DFT results

FeSi2 (P4/mmm), (110) surface, 11.4 Å film
functional: HISS
calculated band gap: 0.00 eV
experiment: bulk FeSi2 (beta (orthorhombic), Cmce): band gap = 0.81 eV (single crystal, 70 K, optical transmission)

SbSrY (I4/mmm, tetragonal)
functional: revTPSS
density of states within about 0.4 eV of the Fermi level: 1.030 states/eV per atom

BC2LaY(100) slab (I4mm, tetragonal), 7.5 Å film
functional: HSE06
calculated smallest direct gap: 0.227 eV

Al6La2PtSi4 (R-3m, rhombohedral)
functional: r2SCAN
calculated band gap: 0.00 eV

Pd5PtGe3 (Amm2)
functional: PBEsol
bulk modulus: 186 GPa

Nb5V (C2/m, monoclinic), Ta substituting for Nb (Ta_Nb) (site 3 of 3), 1 in 20
functional: PBEsol
substitution energy: 0.02 eV

AlTaY(100) slab (P4/nmm, tetragonal), 6.1 Å film
functional: HSE06
work function: 3.38 eV

CaIn2 (P63/mmc), (11-20) surface, 4.9 Å film
functional: vdW-DF
remark: doubtful: it includes the strain energy of another functional's geometry
surface energy: 0.70 J/m2

Pb2SrTe3(10-10) slab (P-3m1, trigonal), 11.9 Å film
functional: r2SCAN
surface energy: 0.48 J/m2

orthorhombic InLaO3, Rh substituting for In (Rh_In), 1 in 8
functional: HSE06
calculated widest gap near the Fermi level: 3.771 eV
calculated gap between filled and empty levels: 3.771 eV

Al5IrNi2Rh2(11-20) slab (R3m, rhombohedral), 4.2 Å film
functional: N12
calculated band gap: 0.00 eV

CoPTa4 (P4/mcc, tetragonal), As substituting for P (As_P), 1 in 4
functional: optB88-vdW
density of states within about 0.4 eV of the Fermi level: 0.715 states/eV per atom